[PBEsol+D3] Ge3Sn2SiN8 (Pm, No. 6): average volume per atom = 13 Å3/atom
[PBE] (11-20) CdMnTe2 surface (P-3m1, No. 164), 8.5 Å thick: surface energy = 0.1 J/m2
[rev-vdW-DF2] WMoS2Te2 (P3m1, No. 156), neutral point defect Mo_Te (next to 3 Mo), 24-site supercell: mean outward displacement of first-shell atoms from the defect site = -0.073 Å, maximum host-atom displacement Δr_max = 0.095 Å
[MACE-MPA-0 (machine-learned potential)] ordered Sn0.5Ge2.5N4 (F-43m, No. 216), neutral point defect Ge_N (next to 3 Ge and 1 Sn), 28-atom supercell, referenced to the pure elements: defect formation enthalpy ΔHf = 5.7 eV
[revTPSS] A15 Ti3Ir: DOS within ~0.4 eV of EF = 1.293 states/eV per atom
[PET-MAD-S 1.6 (machine-learned potential)] PtPd4 (R-3m, No. 166), neutral point defect Pt_Pd (next to 9 Pd and 3 Pt), 35-atom simulation cell, Pd-rich chemical potentials: defect formation enthalpy ΔHf = 0.1 eV
[PET-MAD-S 1.6 (machine-learned potential)] InGaAlBSb4 (Cm, No. 8): average volume per atom = 28 Å3/atom
[PET-MAD-S 1.6 (machine-learned potential)] SnSi2Ge3 (Cmc21, No. 36): formation energy from the elements = 0.0 eV per atom
[SCAN] MgSiO3 (C2/m, No. 12), point defect Ga_Mg, on 1 of 6 sublattice sites: net spin magnetic moment per cell = 0.926 μB, maximum local spin moment = 0.399 μB
[PBEsol] (010) NbW2Mo surface (Imm2, No. 44), 4.5 Å thick: DOS within ~0.2 eV of EF = 1.242 states/eV per atom
[PBEsol] Zn10S6Te3Se (P1, No. 1): average volume per atom = 22 Å3/atom
[HSEsol] Sc2InAlN4 (P3m1), (11-20) surface, 5.2 Å film: computed min. direct gap = 2.191 eV
[LDA] Al2InGaO6 (P-3m1, No. 164): unit cell dimension a = 3.139 Å, c = 11.73 Å
[r2SCAN] HfTaNbC3 (I4mm): DOS within ~0.4 eV of EF = 0.301 states/eV per atom
[PBEsol] Mn2NiAuSb2 (R3m, No. 160): unit cell dimension a = 4.281 Å, c = 21.33 Å
[PBE] LiSc2Ga2 (P4/mbm, No. 127): unit cell dimension a = 6.872 Å, c = 4.131 Å
[PBEsol] Si8C7Ge (Pm): unit cell dimension a = 5.552 Å, cell length b = 3.125 Å, c = 10.68 Å, β angle of the conventional unit cell = 99.85 degrees
[HSE06@PBE] Ge3Si (R3m), neutral Si-on-Ge antisite (next to 3 Ge and 1 Si), 28-atom cell: computed widest DOS gap near the Fermi level EF = 0.901 eV, computed energy gap between occupied and unoccupied states = 0.901 eV
[PBE+D3(BJ)] SiAs, sheet (remark: doubtful: it includes the strain energy of another functional's geometry): formation energy from the elements = 0.0 eV per atom
[TPSS] CaMoO4 (I41/amd, No. 141) (remark: doubtful): directionally averaged hole effective mass (harmonic mean) = 7.928 m0
[PET-OMAD-S (machine-learned potential)] TiMoS4 (P-6m2, No. 187), neutral point defect Mo_Ti, 24-atom supercell, referenced to the pure elements (remark: doubtful: it includes the strain energy of another functional's geometry): defect formation enthalpy ΔHf = 1.2 eV
[PBE] (100) beta-Ga2O3 surface, 11.9 Å thick: EA = 4.7 eV [lab value: electron affinity 4 eV (single crystal, (100) face, photoemission spectroscopy)]
[PBE+D3(BJ)] ordered HfS0.5Se1.5 (P-3m1, No. 164), point defect As_S, on 1 of 6 sublattice sites: ΔE_sub = 2.6 eV
[PBE] (10-10) In3Al3SbP2As3 surface (P31m, No. 157), 6.2 Å thick (remark: doubtful: it includes the strain energy of another functional's geometry): surface energy = 0.6 J/m2